DFT results

[HISS] HfMnCoSn in F-43m: computed smallest direct gap = 1.904 eV, shear modulus (Hill average) = 139.3 GPa, Young's modulus (Hill average) = 337.8 GPa, elastic constant C11 = 371.2 GPa, elastic constant C12 = 108.2 GPa, elastic constant C44 = 144.7 GPa
[B3LYP] Cd4 Hg2 S3 Se3 in P3m1, biaxial ε_∥ = -0.8%, (0001) plane: computed smallest direct gap = 1.245 eV
[HSE06+D3(BJ)] C₅H₆O₂ in P2₁/c, at p = 4.5 GPa: computed smallest direct gap = 3.808 eV
[DD-r2SCANH] ZnPtF6 in P-31c: computed smallest direct gap = 6.457 eV
[DSH] ordered GaSe₀.₅S₀.₅ in Cm, -2% [100] uniaxial strain (remark: doubtful: the step to a band edge, which was taken from another method's bands, may not hold here): computed smallest direct gap = 3.018 eV
[DFT-HSE06] Al5 As3 In2 P4 in R3m: computed smallest direct gap = 1.937 eV
[HSE06@PBE] ordered GeS₀.₅Se₀.₅ in Pmn2₁, biaxial ε_∥ = +0.8%, (010) plane: computed smallest direct gap = 1.731 eV; vs measured: unstrained GeS0.5Se0.5 (alloy, Pnma): smallest direct gap 1.38 eV (polarised absorption and photoreflectance)
[evGW0@PBEsol] H4 I1 In1 Na2 O4 in P4/nmm: computed smallest direct gap = 5.659 eV
[HSE06+D3] Li1 O2 Sb1 in P2₁/m: computed smallest direct gap = 4.349 eV
[DFT-HSE06] Li1 Na1 S4 Sc2 in P3m1: computed smallest direct gap = 3.452 eV
[DFT (LDA)] Al4 In2 P3 Sb3 in P4̄m2, with the lattice vectors of Ga₂Al₄P₃Sb₃: computed smallest direct gap = 0.408 eV
[PBE0-1/3] C₂H₆N₁₀S₂ in P1̄, biaxial ε_∥ = -1%, (001) plane: computed smallest direct gap = 4.786 eV